{"formula": "rhombohedral Be3MgSeTe3", "sg": "R3m", "xc": "DFT-HSE06", "theoretical band-gap energy [eV]": 2.22}
{"formula": "tetragonal ordered Zr0.5Ti0.5N", "sg": "P4/mmm", "xc": "PET-OMat-S (machine-learned potential)", "atomic volume [Å^3/atom]": 11.0}
{"formula": "cubic Nb3AsN", "sg": "Pm-3m", "xc": "DFT (LDA)", "enthalpy of formation [eV/atom]": -0.69}
{"formula": "hexagonal CrRh2", "sg": "P63/mmc", "case": "+2% equibiaxial strain in (11-20)", "xc": "SevenNet-l3i5 (machine-learned potential)", "E(ε) − E(0) [meV atom⁻¹]": 9.664, "direction-averaged in-plane stress σip (positive for tension) [GPa]": 5.834}
{"formula": "orthorhombic CrP", "sg": "Cmcm", "xc": "PET-OMat-S (machine-learned potential)", "enthalpy of formation [eV/atom]": -0.32, "experiment": "CrP (Pnma): formation enthalpy -124.2 kJ/mol (298.15 K, chemical vapour transport equilibria)"}
{"formula": "rhombohedral LiLuSiCO6", "sg": "R3", "xc": "DFT-r2SCAN", "remark": "doubtful", "directionally averaged hole effective mass (harmonic mean) [m_e]": 3.403}
{"formula": "tetragonal CaAu3Si", "sg": "I4mm", "xc": "DFT-PBEsol", "ρ0 × λ (∥ c) [10⁻¹⁶ Ω m²]": 13.57}
{"formula": "Cd8S6SeTe", "sg": "R3m", "case": "-1% uniaxial strain along [0001]", "xc": "PET-OMAD-S (machine-learned potential)", "minimum optical phonon frequency ω_min at the Γ point (imaginary modes negative) [1/cm]": 17.19}
{"formula": "monoclinic Y2Fe2CSi2", "sg": "C2/m", "case": "external pressure of 3 GPa", "xc": "DFT (LDA)", "DOS near EF (about ±0.2 eV) [states/eV per atom]": 0.461}
{"formula": "rhombohedral LiNbSeO6", "sg": "R3", "xc": "DD-RSH-CAM", "theoretical lowest direct band-gap energy E_dir [eV]": 4.390}
{"formula": "orthorhombic HfTaNbC3", "sg": "Imm2", "case": "uniaxially strained by -1.5% along [100]", "xc": "SevenNet-0 (machine-learned potential)", "atomic volume [Å^3/atom]": 11.6}
{"formula": "rhombohedral In3Al4As7", "sg": "R3m", "xc": "PET-OMAD-S (machine-learned potential)", "enthalpy of formation [eV/atom]": -0.31}
{"formula": "tetragonal Ca2AuCu", "sg": "P4/mmm", "xc": "rev-vdW-DF2", "theoretical band-gap energy [eV]": 0.00}
{"formula": "MnFeCo2Ni8", "sg": "Fmm2", "xc": "DFT-PBEsol", "enthalpy of formation [eV/atom]": -0.01}
{"formula": "Sc3ZnAl2", "sg": "P4/mmm", "case": "+3% biaxial strain in the (110) plane, other dimensions held", "xc": "DFT-HSE06", "minimum optical phonon frequency ω_min at the Γ point (imaginary modes negative) [1/cm]": 110.3}
{"formula": "tetragonal Li2CdI4", "sg": "I-42m", "xc": "B3LYP+SOC", "theoretical lowest direct band-gap energy E_dir [eV]": 3.961, "polycrystalline shear modulus in the Voigt-Reuss-Hill approximation [GPa]": 4.55, "Hill-averaged Young's modulus [GPa]": 11.44, "stiffness matrix element C11 [GPa]": 10.87, "stiffness matrix element C12 [GPa]": 4.82, "stiffness matrix element C13 [GPa]": 6.88}